Calculated properties

1. La10MgCd in I4/mmm: MACE-MPA-0 (machine-learned potential) volume 34.6 Å³ per atom
2. Cd2SiGeP2Bi2 in C2: DFT (LDA) volume 26.1 Å³ per atom
3. Cu2Ga2Se3S in C2: r2SCAN+D3(BJ)-ATM volume 20.7 Å³ per atom
4. AgSn2 in I4/mcm: DFT-HSE06 volume 23.8 Å³ per atom
5. fct iron platinum, +3% axial strain in the [100] direction: optB88-vdW volume 14.2 Å³ per atom [experiment: unstrained FePt (P4/mmm): volume 13.80 Å³/atom (diffraction)]
6. LiCu3 in Pm-3m: mBEEF volume 11.4 Å³ per atom
7. NaPt2S3 in R-3m: DFT-HSE06 volume 20.9 Å³ per atom
8. BClBrI in P21/m, at 1 GPa: DFT (LDA) volume 26.6 Å³ per atom
9. LaY4Cu in P4/mmm: DFT-r2SCAN volume 29.9 Å³ per atom
10. KBe4Sb3 in P4/mmm: DFT-PBEsol volume 21.2 Å³ per atom
11. Zr2CAs in P63/mmc: LAK volume 16.9 Å³ per atom
12. AlBrI2 in P-1: PET-OMAD-S+D3(BJ) (machine-learned potential) volume 34.1 Å³ per atom
13. TiRhCu2 in P4/mmm: DFT-HSE06 volume 13.2 Å³ per atom
14. KSnH in Ama2: DFT-HSE06 volume 28.2 Å³ per atom
15. RuAl2 in I4/mmm, -0.75% axial strain in the [110] direction: MACE-MPA-0 (machine-learned potential) volume 13.7 Å³ per atom
16. Cr2InB2 in Cmmm: DFT-HSE06 volume 10.5 Å³ per atom